Computed values

- LiCuZrS3 in P21/m: r2SCAN+rVV10 magnetization M 0.00 μB per atom
- 2H-SiC in P6$_{3}$mc: r2SCAN+rVV10 volume 10.3 Å^3/atom; vs experiment: volume 10.34 Å³/atom (diffraction)
- HgGaF$_{4}$ in P2/m: r2SCAN, of the electrons alone, at long wavelengths n 1.633, n$_{max}$ − n$_{min}$ 0.258
- K$_{2}$NiP$_{2}$ in Cmcm: r2SCAN+rVV10 density 2.95 g/cm^3, E$_{compound}$ − E$_{competing}$ phases 226 meV atom⁻¹, cohesive energy of the solid 3.12 eV/atom, density of states at the Fermi energy 0.65 per eV per atom
- KBr2Cl in P21/m: DFT (r2SCAN) ε(0) 31.7
- Li$_{2}$AgSi in F$\bar{4}$3m: r2SCAN+rVV10 magnetization M 0.00 μB per atom
- LiScS$_{2}$ in R$\bar{3}$m: DFT (r2SCAN) ion-clamped dielectric constant 6.16, frequency of the lowest-lying optical mode 180 1/cm, maximum phonon frequency ω$_{max}$ at Γ (with NAC) 404 1/cm, highest principal index of refraction 2.59, maximum principal value of the scandium Born effective charge tensor 4.31 e
- NaCu4P2 in R-3m: DFT (r2SCAN) density 5.37 g/cm^3, E$_{compound}$ − E$_{competing}$ phases 27 meV atom⁻¹, cohesive energy of the solid 3.58 eV/atom, density of states at the Fermi energy 0.22 per eV per atom
- 211 MAX phase Lu$_{2}$SnC: DFT (r2SCAN) volume 20.7 Å^3/atom
- LaAlH2 in Cmcm: DFT (r2SCAN) magnetization M 0.00 μB per atom
- HfZnAl in Imma: anisotropic Eliashberg theory in PBEsol superconducting transition temperature from anisotropic Eliashberg theory 0.0 K
- CdSb$_{2}$Po$_{2}$Br$_{4}$ in P3m1: HSE06+D3 theoretical E$_{gap}$ 0.99 eV
- Sr$_{2}$AlSbO$_{6}$ in P$\bar{3}$m1: DFT (r2SCAN) theoretical smallest direct gap 3.76 eV
- PrPdSi$_{3}$ in I4mm: DFT (r2SCAN) volume 18.1 Å^3/atom
- K$_{2}$MgF$_{4}$ in I4/mmm: DD-r2SCANH E$_{g}$^dir − E$_{g}$ (DD-r2SCANH) 0.15 eV
- CaRh$_{2}$PtB$_{2}$ in Cmmm: DFT (r2SCAN) total solar absorptance of a smooth, flat surface 42 %, −Re(ε)/Im(ε) at a wavelength of 800 nm 0.07, optical reflectance for 800 nm light 57 %, daylight transmittance at a film thickness of 10 nm 31 %, variation of reflectance R with polarisation at 800 nm 22 points